At the hybrid DFT (HSE06) level, VCr3Se3S3 (P1, no. 1) (remark: not the ground state) shows a net magnetization of 1.1 Bohr magnetons per atom.
According to hybrid DFT (HSE06), FePd2Al3 (P-3m1) (remark: not the ground state) has a net magnetization of 0.4 Bohr magnetons per atom.
At the TASK level, CrAg3Te4 (P-43m, no. 215) shows a net magnetization of 0.1 Bohr magnetons per atom.
According to r2SCAN+rVV10, Ca2MnO3 (Immm, no. 71) (on the lattice of Ca2CuO3) has a net magnetization of 0.6 Bohr magnetons per atom.
At the DFT (LDA) level, Ba2SrRuO6 (I4/m) (remark: not the ground state) shows a net magnetization of 0.2 Bohr magnetons per atom.
According to DFT (LDA), MgNiO2 (I4_1/amd, no. 141) (+2% biaxial strain in the (001) plane, other dimensions held) (remark: not the ground state) has a net magnetization of 0.2 Bohr magnetons per atom.
According to HSE12, CaZrCo2 (P4/mmm, no. 123) has a net magnetization of 0.6 Bohr magnetons per atom.
At the DFT (LDA) level, Co3Si (Fm-3m) shows a net magnetization of 0.9 Bohr magnetons per atom.
At the DFT (LDA) level, CaReF6 (R-3, no. 148) (+1% biaxial strain in the (11-20) plane) shows a net magnetization of 0.4 Bohr magnetons per atom.
According to DFT (r2SCAN), GdSnN (P4/nmm, no. 129) has a net magnetization of 2.2 Bohr magnetons per atom.
At the DFT (r2SCAN) level, Fe2GeS4 (I-42m, no. 121) shows a net magnetization of 0.0 Bohr magnetons per atom.
According to HSE12, FrRuF6 (R-3, no. 148) has a net magnetization of 0.4 Bohr magnetons per atom.
At the DFT (PBEsol) level, W2CrSi2C5 (P3m1, no. 156) (on the lattice of W2HfSi2C5) shows a net magnetization of 0.1 Bohr magnetons per atom.
At the LDA (VWN) level, YMoGe (P4/nmm, no. 129) shows a net magnetization of 0.0 Bohr magnetons per atom.
At the rev-vdW-DF2 level, Fe2Co3Ge (P-3m1) (-3% uniaxial strain along [0001]) shows a net magnetization of 1.6 Bohr magnetons per atom.
At the DFT (LDA) level, V4FeNi (P4/mmm, no. 123) shows a net magnetization of 0.0 Bohr magnetons per atom.
According to DFT (r2SCAN), WV3S8 (P-6m2, no. 187) (on the lattice of WMo3S8) has a net magnetization of 0.2 Bohr magnetons per atom.
According to TM, Mn2FeSn (F-43m, no. 216) has a net magnetization of 1.9 Bohr magnetons per atom. Experiment gives Mn2FeSn (alloy, P63/mmc) a saturation moment per atom of 1.045 μB (5 K, neutron powder diffraction).
At the DFT (LDA) level, τ-MnAl (remark: doubtful: it relaxed to a cell whose proportions differ from the given one's by over 8%) shows a net magnetization of 1.0 Bohr magnetons per atom.
At the WC level, LaMnSi (P4/nmm) shows a net magnetization of 0.6 Bohr magnetons per atom. As measured, it has a saturation moment per atom of 0.08 μB (PbFCl type).
According to HSE12s, MoRuIrO6 (P3m1, no. 156) (-1% biaxial strain in the (0001) plane) has a net magnetization of 0.2 Bohr magnetons per atom.
At the HISS level, Mo3S4Se2 (P3m1, no. 156) (on the lattice of Zr3S4Se2) shows a net magnetization of 0.7 Bohr magnetons per atom.
According to PBEsol+U, Mn3HgTe4 (P1, no. 1) has a net magnetization of 0.0 Bohr magnetons per atom.
According to DFT (r2SCAN), CdCoOS (P4/nmm, no. 129) has a net magnetization of 0.6 Bohr magnetons per atom.